First-principles data

LDA gives the (10-10) surface of Cs2CaCdI6 (space group P-3m1) (14.3 Å film) a calculated band gap of 2.38 eV.

HSE06 predicts that a neutral Ir vacancy (site 2 of 2) in NbWIr6 (space group P-6m2) (24-atom cell, from the pure elements) (remark: doubtful: it includes the strain energy of another functional's geometry) has a formation energy of 3.12 eV.

r²SCAN gives the (11-20) surface of CoAgCu5 (space group R3m) (6.5 Å film) a calculated band gap of 0.00 eV.

PBEsol predicts that a S(P) center in La3P2Rh9 (space group No. 164) (1 out of 4) has a density of states within about 0.4 eV of the Fermi level of 0.564 states/eV per atom.

DD-RSH-CAM predicts that a V(Sb)^0 center (site 2 of 2) in Cs4O5Sb2 (space group No. 8) (44-atom supercell) (remark: doubtful) has a calculated widest gap near the Fermi level of 2.512 eV.

r²SCAN+D3(BJ) gives Au3Te6BrCl2 (space group P1) a formation energy of -0.31 eV/atom.

WC predicts that a (100)-oriented CoP2SrV surface (space group No. 119) (t_film = 5.7 Å) has a work function of 3.00 eV.

HISS predicts that a (100)-oriented Ba2InMg6 surface (space group No. 12) (t_film = 21.2 Å) (remark: doubtful) has a density of states within about 0.2 eV of the Fermi level of 0.485 states/eV per atom.

HSE06 gives CoInTi2 (space group No. 12) a density of states within about 0.2 eV of the Fermi level of 0.578 states/eV per atom.

r²SCAN gives a H(i)^0 center in Mo5Pt2Ti (space group No. 115) (relative to the pure elements, supercell of 32 atoms) a formation energy of 0.04 eV.

LDA predicts that a neutral N interstitial in PbC2N2S2 (space group C2/c) (28-atom cell) has a net spin moment of the cell of 1 μB and a largest spin moment on one atom of 0.296 μB.

HSE12s gives the (110) surface of Rh2ZnGe (space group Fm-3m) (8.4 Å film) a work function of 4.79 eV.

In experiments on Sc2O3 (Ia-3), the Young's modulus is 221 GPa, the Poisson's ratio is 0.288 (polycrystal, 99.8% dense, ultrasonic pulse-echo), the longitudinal speed of sound is 8.803 km/s (polycrystal, 99.8% dense, ultrasonic pulse-echo) and the transverse speed of sound is 4.801 km/s (polycrystal, 99.8% dense, ultrasonic pulse-echo). In experiments on Sc2O3 (cubic, Ia-3), the shear modulus is 90 GPa (293 K). PBEsol predicts that Gd2S3-type Sc2O3 (space group Pnma) has a shear modulus (Hill average) of 81.26 GPa, a Young's modulus (Hill average) of 212.8 GPa, a Poisson's ratio (Hill average) of 0.309, a longitudinal speed of sound in a polycrystal of 8.074 km/s, a transverse speed of sound in a polycrystal of 4.240 km/s and an elastic Debye temperature of 652.4 K.

r²SCAN gives a Pb(Pt) center in fluorite-type PtSn2 (1 out of 8) (remark: doubtful) a density of states within about 0.4 eV of the Fermi level of 0.474 states/eV per atom.

When undoped In0.5Ga0.5P (alloy, F-43m) is measured, the band gap is 1.85 eV (direct). HSE06 predicts that a Sn(Ga) center (site 3 of 3) in ordered In0.5Ga0.5P (space group No. 115) (1 out of 8) has a calculated widest gap near the Fermi level of 1.554 eV and a calculated gap between filled and empty levels of 0.000 eV.

OFR2 gives a (001)-oriented Ag6Mg5Y surface (space group No. 10) (t_film = 14.2 Å) a density of states within about 0.2 eV of the Fermi level of 0.420 states/eV per atom.

HSE06 predicts that the (100) surface of Ga2Al3Sb5 (space group I-4m2) (8.7 Å film) has a calculated smallest direct gap of 1.391 eV.

PBEsol+SOC predicts that a thin film exposing the (001) face of ordered ScTa0.5Nb0.5Ge (thickness ~15 Å, Ti replacing the outermost Sc atoms) has a density of states within about 0.2 eV of the Fermi level of 1.082 states/eV per atom, a largest spin moment on one atom of 0.407 μB and a largest orbital moment on one atom, in size of 0.033 μB.

vdW-DF-cx+U predicts that a Sb(Zn) center in BeS2Zn (space group No. 33) (1 out of 8) has a net spin moment of the cell of 0.997 μB and a largest spin moment on one atom of 0.283 μB.

r²SCAN gives a V(Y)^0 center (12-fold site) in Bi2GaY6 (space group No. 189) (relative to the pure elements, supercell of 27 atoms) a formation energy of 1.63 eV.

HSE06 gives AuAlSeS (space group Cm) a formation energy of -0.74 eV/atom.

PBEsol gives a Fe(Ni) center in HfNiP (space group No. 187) (1 out of 12) a density of states within about 0.4 eV of the Fermi level of 0.494 states/eV per atom.

MACE-MPA-0 (machine-learned potential) predicts that a V(Ga)^0 center (site 1 of 3) in AgBa2Ga4Ge3 (space group No. 115) (relative to the pure elements, supercell of 30 atoms) has a formation energy of 0.12 eV.

WC predicts that MoSiZr (space group No. 62) has a density of states within about 0.4 eV of the Fermi level of 0.490 states/eV per atom.